DFT results

compound & space group & system & theory & volume [Å³/atom] & observed \\
\hline
AgCuPbSiTe4 & I-4 & - & DFT (LDA) & 30 & - \\
CsBrF$_2$ & Pnnm & (010) in-plane biaxial strain of +1% & WC & 26 & - \\
ZrTiCu & I4mm & - & DFT-PBEsol & 17 & - \\
AlGaN$_2$ & R3m & - & vdW-DF-C09 & 11 & - \\
CaZrPd$_2$ & P4/mmm & - & DFT-PBEsol & 20 & - \\
TaGe2 & I4/mcm & - & AM05 & 18 & TaGe2 (P6222): volume = 15.79 Å³/atom (diffraction) \\
SrMg$_2$Pt & R3m & - & r2SCAN+SOC & 26 & - \\
Au$_4$CuAl & Cmmm & - & DFT-PBEsol & 16 & - \\